DFT results

ZrNa₂Ge₂SO₆ (space group P1̄), intermediate pair / HSE06 / computed widest band gap in the vicinity of the Fermi level: 4.537 eV / computed energy of the lowest unoccupied state relative to the highest occupied state: 4.537 eV / energy change ΔE on forming the pair from isolated defects: -0.578 eV
GaIn₅P₆ (space group Cm) / PBEsol+D3(BJ) (remark: doubtful: the result may owe much to the strain of another method's geometry) / computed widest band gap in the vicinity of the Fermi level: 0.560 eV
Cd2In2O5 (space group R3m) / DD-r²SCANH / computed widest band gap in the vicinity of the Fermi level: 2.139 eV / computed energy of the lowest unoccupied state relative to the highest occupied state: 2.139 eV
ZrSe₃ (space group P2₁/m) / HSE06 / computed widest band gap in the vicinity of the Fermi level: 1.083 eV / computed energy of the lowest unoccupied state relative to the highest occupied state: 1.083 eV; vs observed: optical gap = 1.1 eV (for indirect transitions, at room temperature, from a Tauc plot of absorption, on a single crystal)
Sb₂Se₂Te (space group R3m), arsenic-on-selenium substitution (As_Se) (6-fold site), on 1 of 14 sublattice sites / HSE06+D3(BJ) / computed widest band gap in the vicinity of the Fermi level: 0.530 eV / computed energy of the lowest unoccupied state relative to the highest occupied state: 0.000 eV
BiCaO₂I (space group I4mm), indium-on-calcium substitution (In_Ca), on 1 of 5 sublattice sites / LDA (remark: doubtful: the moment doesn't fit the electron count, so bands are partly filled on this k-mesh) / computed widest band gap in the vicinity of the Fermi level: 1.312 eV / computed energy of the lowest unoccupied state relative to the highest occupied state: 0.000 eV
hexagonal CrSi₂ / PBE0 / computed widest band gap in the vicinity of the Fermi level: 1.922 eV / computed energy of the lowest unoccupied state relative to the highest occupied state: 1.922 eV; vs observed: band gap = 0.35 eV (C40, thermal gap, resistivity and Hall effect)
PbTlBr₃ (space group Cmcm) / HSE06 / computed widest band gap in the vicinity of the Fermi level: 3.285 eV / computed energy of the lowest unoccupied state relative to the highest occupied state: 3.285 eV
Zn₃Mg₃S₅Se (space group Cm), neutral missing zinc atom (v_Zn) (site 1 of 2), 36-atom simulation cell / HISS / computed widest band gap in the vicinity of the Fermi level: 2.770 eV / computed energy of the lowest unoccupied state relative to the highest occupied state: 2.770 eV
WHfO₅ (space group Cc), tantalum-on-tungsten substitution (Ta_W), on 1 of 4 sublattice sites / GW (G₀W₀@r²SCAN) / computed widest band gap in the vicinity of the Fermi level: 2.525 eV / computed energy of the lowest unoccupied state relative to the highest occupied state: 1.463 eV
AlGaSrS₄ (space group P4/nbm), tin-on-aluminum substitution (Sn_Al), on 1 of 4 sublattice sites / TM / computed widest band gap in the vicinity of the Fermi level: 2.202 eV / computed energy of the lowest unoccupied state relative to the highest occupied state: 0.312 eV
chalcopyrite MgSiAs₂, ruthenium-on-magnesium substitution (Ru_Mg), on 1 of 10 sublattice sites / LAK / computed widest band gap in the vicinity of the Fermi level: 0.827 eV / computed energy of the lowest unoccupied state relative to the highest occupied state: 0.827 eV; vs observed: undoped MgSiAs2 (I-42d): band gap = 1.83 eV